Calculated properties

formula & symmetry & system & lab value & method & remark & result \\
\hline
Li2TaPO6 & P4/m & at 4 GPa & - & PBE & - & theoretical smallest direct gap 2.807 eV \\
BiTaO4 & I4_1/a & - & BiTaO4 (Pnna): volume = 13.72 Å³/atom (diffraction) & PBE & - & volume 13.8 Å³ per atom \\
Ge3Si & P3m1 & +6.75% [0001]/[11-20] shear strain & - & GFN1-xTB (tight binding) & without LO-TO splitting & top optical phonon 331 cm⁻¹ \\
Ge2SiN4 & Pm & - & - & PBEsol & - & shortest distance from N to its first shell of neighbours 1.738 Å; longest distance from N to its first shell of neighbours 1.873 Å \\